Sr2ScVO6 in I4/m, neutral V-on-Sr antisite, 30-atom cell, from the pure elements by DFT (PBEsol) => energy of formation 3.46 eV
AlN in F-43m, (110) surface, 4.6 Å film by HSE06@PBE => calculated minimum direct band gap 3.405 eV [lab value: AlN (F-43m): smallest direct gap 5.93 eV (film, spectroscopic ellipsometry)]
ordered Sn0.5Ge0.25Si0.25 in R3m, (11-20)-oriented surface, hydrogen-terminated film, 6.4 Å thick by RPBE => ionization energy 4.73 eV
ordered Sn0.2Ge0.2Si0.6 in Cm by DFT (PBEsol) => unit-cell edge length a 13.33 Å, unit-cell parameter b 4.024 Å, unit-cell parameter c 9.865 Å
rock-salt PbTe in Fm-3m, (001) surface, 13.1 Å film by r2SCAN+rVV10 (remark: doubtful: it includes the strain energy of another functional's geometry) => surface energy γ 0.32 J/m^2
HfZr2TiSe8 in P2/m by rev-vdW-DF2 => enthalpy of formation -1.30 eV/atom
Ni2Au in C2/m, (100)-oriented surface, 6.5 Å thick layer by EAM (force field) => surface energy γ 1.13 J/m^2
rubidium hexabromoantimonate(IV) in Fm-3m, neutral interstitial C (C_i), supercell of 36 atoms by DFT (PBEsol) => maximum atomic displacement in the host lattice 1.353 Å